DFT results

Q: What does PBE0@PBE give for Sn2Zn2SSe3 in Pm (at 2 GPa)?
A: The calculated smallest direct gap is 2.248 eV.

Task: estimate the hybrid DFT (HSE06) result for Rb4ZrSe4 in No. 215 (fixed Rb4TiSe4 cell).
Answer: calculated smallest direct gap 3.766 eV

Q: What does DFT (r2SCAN) give for Ge3Si2 in No. 166 ((0001) biaxial strain, ε_∥ = +2.4%, ε_⊥ = 0)?
A: The calculated smallest direct gap is 0.554 eV.

Q: What does DFT (PBE) give for BaSnTi2O6 in No. 44?
A: The calculated smallest direct gap is 1.872 eV.

Q: What does HSE06@PBE give for MgZnCl4 in No. 115 ([110] axis strained uniaxially by -1%)?
A: The calculated smallest direct gap is 5.638 eV.

Task: estimate the LAK result for La2ScBiO6 in No. 225.
Answer: calculated smallest direct gap 0.680 eV

Q: What does PBE+D3(BJ) give for Ga2AlSb3 in No. 119 (biaxial ε_∥ = -3%, (001) plane)?
A: The calculated smallest direct gap is 0.527 eV.

Experiment gives RuGe (B20 cubic, P213) a band gap of 0.15 eV (ceramic, electrical resistivity).
Task: estimate the GW (G0W0@PBE) result for RuGe in No. 216.
Answer: calculated smallest direct gap 0.546 eV

Task: estimate the GW (G0W0@PBE) result for Al3PAsSb in Cm (+4.5% biaxial strain in the (001) plane, other dimensions held).
Answer: calculated smallest direct gap 1.722 eV

Task: estimate the DFT (PBEsol) result for tungsten dinitride in No. 194 ([0001] axis strained uniaxially by +2.4%).
Answer: calculated smallest direct gap 1.714 eV

In the lab, unstrained AlH3 (R-3c) shows an optical gap of 3.72 eV (powder, UV-vis diffuse reflectance absorption edge).
Q: What does DFT (r2SCAN) give for aluminum hydride in No. 167 ((0001) biaxial strain, ε_∥ = -2.4%, ε_⊥ = 0)?
A: The calculated smallest direct gap is 3.427 eV.

Experiment gives Si3N4 (P31c) an optical gap of 5.6 eV (powder, diffuse reflectance edge).
Task: estimate the TPSS result for α-silicon nitride in No. 159.
Answer: calculated smallest direct gap 4.780 eV

Q: What does HSE06@PBE give for BaHfO2F2 in No. 160 (under 3 GPa pressure)?
A: The calculated smallest direct gap is 6.459 eV.

Task: estimate the hybrid DFT (HSE06) result for HfZr2SiO8 in No. 38.
Answer: calculated smallest direct gap 5.216 eV

Task: estimate the DFT (PBE) result for an ultrathin sheet of tin monoxide (ε_biax = +2.4% in plane).
Answer: calculated smallest direct gap 2.873 eV

Q: What does DFT (PBEsol) give for CSi5N8 in No. 82 ([001] axis strained uniaxially by -1%)?
A: The calculated smallest direct gap is 2.487 eV.

Task: estimate the DFT (PBEsol) result for CsRbMg2Cl6 in P-6m2 (-3% biaxial strain in the (0001) plane).
Answer: calculated smallest direct gap 4.883 eV

Task: estimate the HSE06@PBE result for HfZr3O8 in No. 25 (biaxial ε_∥ = +3%, (010) plane).
Answer: calculated smallest direct gap 6.153 eV

Task: estimate the HSE06@PBE result for MgCd3Zn2S6 in P3m1 (-0.75% uniaxial strain along [1-100]).
Answer: calculated smallest direct gap 2.251 eV

Task: estimate the DFT (r2SCAN) result for Sc3InGa2N6 in No. 5.
Answer: calculated smallest direct gap 2.172 eV

As measured, Si (Fd-3m) has a smallest direct gap of 3.35 eV (crystalline silicon, E0' transition).
Q: What does B3LYP give for diamond cubic Si in Fd-3m?
A: The calculated smallest direct gap is 3.899 eV.

Task: estimate the hybrid DFT (HSE06) result for Li2TaNbO6 in R3.
Answer: calculated smallest direct gap 5.004 eV

Q: What does B3LYP give for CdHg2Se3 in No. 44?
A: The calculated smallest direct gap is 0.351 eV.

Task: estimate the DFT (PBEsol) result for TlVCGe in R3m.
Answer: calculated smallest direct gap 0.711 eV